{"compound": "orthorhombic SnGeTe2", "space_group": "Pmn21", "system": "(010) biaxial strain, ε = +0.8%", "method": "LDA", "calculated smallest direct gap [eV]": 0.408}
{"compound": "diamond (C)", "system": "under an applied pressure of 6 GPa", "method": "r2SCAN", "calculated smallest direct gap [eV]": 5.879, "lab value": "C (Fd-3m) at ambient pressure: smallest direct gap = 7.3 eV (ultraviolet reflectance with Kramers-Kronig analysis)"}